Crystal  Symmetry  Case  observed  Theory  Result
C7Cl5N  Pc  -  -  rSCAN  computed smallest direct gap 3.280 eV
BeCd3Se2Te2  Pmm2  on the lattice of BeZn3Se2Te2  -  r2SCAN0  computed smallest direct gap 3.009 eV
C17H10N5O8Se4  P-1  -  -  HSE12s  computed smallest direct gap 0.988 eV
hexagonal Li3Sb  -  +1.2% equibiaxial strain in (0001)  Li3Sb (Fm-3m): smallest direct gap 3.1 eV (film, optical)  PBE0@PBE  computed smallest direct gap 3.110 eV
Cd2MgTe4Zn  Pmm2  -  -  SCAN  computed smallest direct gap 1.463 eV
C3H3N7O3  P-1  biaxially strained by +1.6% in the (100) plane, cell otherwise fixed  -  HSE06+D3  computed smallest direct gap 4.479 eV; hole mass (harmonic mean over directions) 4.655 m_e; energy relative to the unstrained cell -0.207 meV/atom; mean in-plane stress, positive in tension 0.388 GPa
HfO4Ti  P-42_1m  -  -  HSE06 hybrid DFT  computed smallest direct gap 4.028 eV
AuO2Y  P6_3/mmc  +0.5% equibiaxial strain in (0001)  -  HSE06@PBE  computed smallest direct gap 3.416 eV
C6H6Se6  P2_1/c  -  -  optPBE-vdW  computed smallest direct gap 1.970 eV
wurtzite BrLi  P6_3mc  -  BrLi (NaCl structure, Fm-3m): band gap 7.6 eV  optB88-vdW  computed smallest direct gap 5.022 eV
GeO8Zr3  I-42m  -  -  PBE0  computed smallest direct gap 6.732 eV
C4H5NO3  P2_12_12_1  under 1 GPa pressure  -  r2SCANh  computed smallest direct gap 5.503 eV
As2GaIn4P3  Imm2  +1% equibiaxial strain in (001)  -  r2SCAN meta-GGA  computed smallest direct gap 0.599 eV
C46H26Br6N8O12  P-1  at 3 GPa  -  HSE06+D3(BJ)  computed smallest direct gap 2.182 eV
orthorhombic inverse perovskite Ca3OSi  Pnma  uniaxial strain ∥ [100]: -2.25%  unstrained Ca3OSi (Pnma): band gap 0.87 eV (powder, diffuse reflectance)  vdW-DF2  computed smallest direct gap 0.347 eV
Cu2GeS4Zn  Ama2  -3% equibiaxial strain in (001)  unstrained Cu2GeS4Zn (Pmn21): smallest direct gap 2.38 eV (300 K, electrolyte electroreflectance)  DFT (PBEsol)  computed smallest direct gap 0.277 eV